Calculated properties

r²SCAN gives Hf5AgBi3 [P63/mcm] a net spin moment of 0.00 μB/atom. r²SCAN predicts that CaPd15Th4 [P4/mmm] has a net spin moment of 0.00 μB/atom. r²SCAN gives Fe5Mn [Amm2] a net spin moment of 2.96 μB/atom. r2SCAN+U gives calcite-type BO3V [R-3c] a net spin moment of 0.40 μB/atom. Measurements on it find a net moment of 0.362 μB/atom (from static magnetisation).